Simulation summary

Within SevenNet-l3i5 (machine-learned potential), Mg4CdZnS6 (space group P2/m) is found to have a volume of 18.3 Å3/atom.
Within vdW-DF3-opt1, Hf4Ru5Zn (space group P4/mmm) is found to have a volume of 15.9 Å3/atom.
Experimentally, C4H2N10O7 (Pc) at ambient pressure has a volume of 10.80 Å³/atom (173 K, diffraction). Within r2SCAN+D3(BJ), C4H2N10O7 (space group Pc) (P = 3 GPa) is found to have a volume of 9.5 Å3/atom.
K2CdTiO4 (space group I-4) was studied in LDA, where its volume equals 16.4 Å3/atom.
Within r²SCAN, Pt2GeSn (space group Fdd2) is found to have a volume of 18.6 Å3/atom.
Ta2Ir2Zn (space group P4/mbm) was studied in MACE-MPA-0 (machine-learned potential), where its volume equals 17.0 Å3/atom.
VNbFe4 (space group F-43m) was studied in GGA-PBEsol (remark: doubtful), where its volume equals 11.9 Å3/atom.
Within OFR2, Fe3CoN4 (space group P-43m) is found to have a volume of 9.3 Å3/atom.
Within r²SCAN, NiAg5 (space group Cmmm) is found to have a volume of 16.1 Å3/atom.
CdSbAs (space group P3m1) was studied in r²SCAN, where its volume equals 25.0 Å3/atom.
HfGaIr2 (space group Fm-3m) was studied in GGA-PBEsol, where its volume equals 15.5 Å3/atom.
SbSc3S4Te2 (space group Cm) was studied in PET-MAD-S 1.6 (machine-learned potential), where its volume equals 32.8 Å3/atom.